Ca2NbN3 (space group C2/c)
functional: HSE06
theoretical min. direct gap: 2.597 eV

Rb2TaSBr5 (space group I4mm)
functional: PET-OMat-S+D3(BJ) (machine-learned potential)
ΔHf: -1.6 eV atom⁻¹

Ba3MgC4N8 (space group R-3m)
functional: PBEsol
compression modulus: 59 GPa

Pb3ZnSe2Te2 (space group R-3m), on the lattice of Pb3CdSe2Te2
functional: HSE03
theoretical bandgap: 0.5 eV

RbBaHgAs (space group F-43m)
functional: PBEsol
remark: doubtful
static εr: 39

Sn6SiO8 (space group F-43m), at 10 gigapascals
functional: r2SCAN
volume: 16 Å³/atom
experiment: Sn6SiO8 (P63mc) at ambient pressure: volume = 18.77 Å³/atom (diffraction)

Co3In2Ge (space group Cmmm)
functional: r2SCAN
ΔHf: 0.2 eV atom⁻¹

BaPtGa (space group P4/nmm)
functional: r2SCAN
volume: 28 Å³/atom

PdTe5 (space group P2/m)
functional: PBEsol
remark: without LO-TO splitting
highest optical phonon frequency at Γ: 178 cm^-1

nickel disilicide (space group Fm-3m), (110)-plane biaxial strain: -0.75%
functional: CHGNet 0.3.0 (machine-learned potential)
strain energy: -0.952 meV atom⁻¹
⟨σ∥⟩ (tension positive): 0.601 GPa

LaPbO2Br (space group I4mm), (001)-plane biaxial strain: +1%
functional: PBEsol
remark: without LO-TO splitting
highest optical phonon frequency at Γ: 412 cm^-1

SrO2 (space group Immm)
functional: HSE06
volume: 15 Å³/atom
experiment: SrO2 (I4/mmm): volume = 13.76 Å³/atom (diffraction)

Ta2V2CN (space group P3m1), in the Ta2Nb2CN lattice
functional: SOGGA
N(E) within ~0.2 eV of EF: 0.539 states/eV per atom

Sm2ZnAl (space group P4/mmm), in the Sm2ZnIn lattice
functional: LDA
magnetic moment per atom: 3.0 μB per atom

LaIr2Al2 (space group I4/mmm), in the LaIr2Ga2 lattice
functional: vdW-DF
N(E) within ~0.2 eV of EF: 0.514 states/eV per atom

ordered LiCl0.75Br0.25 (space group Pm-3m), (001)-plane biaxial strain: +2.4%
functional: DSH+SOC
theoretical bandgap: 8.7 eV